Compound	Symmetry	Case	Functional	Remark	Result	observed
Ge6STe5	P1	Cu substituting for Ge (site 4 of 6), 1 in 12	LDA	-	substitution energy 0.5 eV	-
(1 1 0) intermetallic FeCo2Pd surface	P4mm, No. 99	7.5 Å slab	EAM (force field)	-	surface energy 1.8 J/m2	-
KNbO3	Pm-3m	-	PBE	-	volume 13 Å³/atom	KNbO3 (P4mm): volume = 12.98 Å³/atom (diffraction)
CGe6Si7	P1, No. 1	neutral Ge monovacancy (site 2 of 6), calculated in a cell of 28 atoms	LDA	-	density of states within about 0.4 eV of the Fermi level 0.201 states/eV per atom	-
InSbSTe2	R3m	sheet, 3 layers	PBE+D3(BJ)	doubtful	electron affinity 4.8 eV	-
Pt3SSe5	R3	sheet, 1 layer	PBE+D3(BJ)	-	mean distance to the nearest neighbour 2.466 Å; height between the outermost atoms 2.676 Å; lattice constant a 6.366 Å	-
(10-10) gallium(II) selenide surface	P6_3/mmc, No. 194	6.5 Å slab	PBE	-	surface energy 0.3 J/m2	-
D019 Mg3Sn	-	-	PET-OMat-S (machine-learned potential)	-	lowest optical phonon at the zone centre (negative if imaginary) 74.99 cm⁻¹	-
GeO4Sn	P2_12_12, No. 18	-	SevenNet-l3i5 (machine-learned potential)	-	volume 11 Å³/atom	-
AsGaIn2P2	P3m1, No. 156	-	HSEsol	-	calculated widest gap near the Fermi level 0.924 eV; calculated gap between filled and empty levels 0.924 eV	-
C40 NbSi2	P6422	(0001) surface, 11.0 Å film	LDA	-	density of states within about 0.2 eV of the Fermi level 0.789 states/eV per atom	-
NbWO4 (niobium tungsten oxide)	P-42_1m, No. 113	(1 0 0) facet, 4.9 Å slab	PBEsol	-	calculated band gap 0.0 eV	-
Ag2Li2OS	Immm, No. 71	-	SevenNet-0 (machine-learned potential)	-	bulk modulus 47 GPa	-
Sb2SeTe2	P1	neutral O interstitial, 30-atom cell, from the pure elements	PBE+D3(BJ)	-	formation energy -0.8 eV	-
(0 0 1) muriate of potash surface	-	18.7 Å slab	MACE-MPA-0+D3(BJ) (machine-learned potential)	-	surface energy 0.2 J/m2	surface energy = 0.11 J/m² ((001) face, extrapolated to 0 K, cleavage or contact angle)
lead(II) selenide	Cmcm, No. 63	-	rev-vdW-DF2	-	lattice constant a 4.282 Å; lattice constant b 11.99 Å; lattice constant c 4.472 Å; density 8.280 g/cm³; mean distance to the nearest neighbour 2.846 Å; mean spacing of the layers 5.994 Å	PbSe (rock salt, Fm-3m): density = 8.26 g/cm³